Simulation summary

When LiCo2O4 (P2/m) is measured, a = 4.865, b = 2.809, c = 5.063 Å (powder, diffraction, on the paper's own axes). When LiCo₂O₄ (P2/m, No. 10) (-0.75% axial strain in the [010] direction) is calculated with GGA-PBE, the lattice parameter a is 4.876 angstrom, the b lattice parameter is 2.808 angstrom, the cell length c is 5.155 angstrom, the D_calc is 4.721 g/cm^3, the average nearest-neighbor distance ⟨dNN⟩ is 1.922 angstrom and the shortest O–neighbor distance in the first coordination shell is 1.879 angstrom.
When W4S5Te3 (P3m1) (-1% uniaxial strain along [1-100]) is calculated with PBE+D3(BJ), the lattice parameter a is 3.252 angstrom, the cell length c is 25.54 angstrom, the D_calc is 9.023 g/cm^3, the average nearest-neighbor distance ⟨dNN⟩ is 2.512 angstrom, the shortest S–neighbor distance in the first coordination shell is 2.409 angstrom and the longest S–neighbour distance in the first coordination sphere is 2.435 angstrom.
We ran GGA-PBE on Au7In3Sn2Bi3 (P3m1) (-0.5% biaxial strain in the (0001) plane) and found that its lattice parameter a is 4.598 angstrom, its cell length c is 20.68 angstrom, its D_calc is 11.35 g/cm^3, its average nearest-neighbor distance ⟨dNN⟩ is 2.893 angstrom, its shortest Au–neighbor distance in the first coordination shell is 2.788 angstrom and its longest Au–neighbour distance in the first coordination sphere is 3.419 angstrom.
When Ba₂TiPbO₆ (P4/mmm, No. 123) (5 GPa) is calculated with GGA-PBE, the lattice parameter a is 4.144 angstrom, the cell length c is 8.234 angstrom, the D_calc is 7.348 g/cm^3, the average nearest-neighbor distance ⟨dNN⟩ is 2.177 angstrom, the shortest Ti–neighbor distance in the first coordination shell is 1.910 angstrom and the longest Ti–neighbour distance in the first coordination sphere is 2.072 angstrom.